Computed values

compound	space group	case	method	remark	highest zone-center phonon [cm⁻¹]	experimental value
NbS$_{2}$	R$\bar{3}$m	-1.5% equibiaxial strain in (0001)	HSE06+D3(BJ)	without LO-TO splitting	447	unstrained NbS2 (3-layer polytype, R3m): highest zone-centre phonon = 450 cm⁻¹ (Raman spectroscopy)